Computed values

Cd4AsP3 (P21)
functional: HSE06
computed direct band gap: 1.20 eV

PbCu2SiSe4 (P3_121)
functional: r2SCANh
computed direct band gap: 2.14 eV
computed energy gap including spin-orbit interaction: 1.11 eV
crystallographic density Dx: 6.00 g/cm3
energy above the lowest-energy combination of other phases: 20 meV atom⁻¹

Be2PdSe2S (P-4m2)
functional: HSE06
computed direct band gap: 1.68 eV
computed energy gap including spin-orbit interaction: 1.34 eV

Ba3ScBi3 (C2/m)
functional: HSE06
computed direct band gap: 1.38 eV

RbNaHgSnTe4 (I-4)
functional: HSE06
computed direct band gap: 1.49 eV

MgBe2O3 (Pbcn)
functional: HSE06
computed direct band gap: 6.99 eV
crystallographic density Dx: 3.07 g/cm3
energy above the lowest-energy combination of other phases: 58 meV atom⁻¹

wurtzite aluminium arsenide (P6_3mc)
functional: HSE06
computed direct band gap: 2.53 eV
computed energy gap including spin-orbit interaction: 2.29 eV
experiment: AlAs (F-43m): smallest direct gap = 2.9 eV (300 K); AlAs (cubic, F-43m): band gap = 2.16 eV (indirect)

Te4S (P3221)
functional: HSE06
computed direct band gap: 1.13 eV

NF3 (trifluoramine) (Pnma)
functional: HSE06+D3
computed direct band gap: 9.45 eV
crystallographic density Dx: 1.79 g/cm3
energy above the lowest-energy combination of other phases: -476 meV atom⁻¹

HgGaAlSiAs4 (P-42_1m)
functional: HSE06
computed direct band gap: 1.47 eV
computed energy gap including spin-orbit interaction: 1.36 eV

LiAl2AsS2 (I-4m2)
functional: r2SCAN
computed direct band gap: 2.41 eV

AuGaS2 (Ibam)
functional: r2SCANh
computed direct band gap: 1.73 eV
computed energy gap including spin-orbit interaction: 1.60 eV
crystallographic density Dx: 6.06 g/cm3
energy above the lowest-energy combination of other phases: -11 meV atom⁻¹

MgGaAlSiN4 (I-4)
functional: HSE06
computed direct band gap: 4.66 eV
computed energy gap including spin-orbit interaction: 4.50 eV

MgBeMn2Al4Mo3O16 (P3m1)
functional: HSE06
computed direct band gap: 2.57 eV
computed energy gap including spin-orbit interaction: 2.38 eV
crystallographic density Dx: 4.84 g/cm3
energy above the lowest-energy combination of other phases: 29 meV atom⁻¹

chalcopyrite zinc germanium diarsenide
functional: r2SCAN
computed direct band gap: 0.60 eV
experiment: band gap = 1.15 eV (chalcopyrite, 300 K)

2H-SiC (P63mc)
functional: r2SCAN+rVV10
computed direct band gap: 4.45 eV
experiment: SiC (cubic, F-43m): smallest direct gap = 6.0 eV (300 K)

chalcopyrite zinc tin diarsenide
functional: HSE06+D3
computed direct band gap: 0.91 eV
computed energy gap including spin-orbit interaction: 0.79 eV
crystallographic density Dx: 5.68 g/cm3
energy above the lowest-energy combination of other phases: -68 meV atom⁻¹
experiment: band gap = 0.7 eV, band gap = 0.7 eV (polycrystal, thermal gap from Arrhenius slope of high-temperature conductivity), density = 5.53 g/cm³ (298 K, pycnometry)

Na2B14P2O4N15H3 (P-1)
functional: HSE06
computed direct band gap: 5.78 eV

LiAlSi (F-43m)
functional: HSE06
computed direct band gap: 2.29 eV

SnGeSe2 (Pmn21)
functional: HSE06
computed direct band gap: 1.21 eV
computed energy gap including spin-orbit interaction: 0.80 eV

Zn2SnSi2As2Se (P-4m2)
functional: HSE06
computed direct band gap: 0.08 eV

SnSe2 (stannic selenide) (P-3m1)
functional: HSE06
computed direct band gap: 1.86 eV
crystallographic density Dx: 5.23 g/cm3
energy above the lowest-energy combination of other phases: -58 meV atom⁻¹
experiment: smallest direct gap = 1.62 eV (CdI2 type, single crystal, 300 K, forbidden direct transitions, optical absorption edge), density = 6.01 g/cm³ (trigonal)

CuCdBe2AlTe5 (P1)
functional: HSE06
computed direct band gap: 2.72 eV

MoAl2As2S2 (R3m)
functional: HSE06
computed direct band gap: 1.29 eV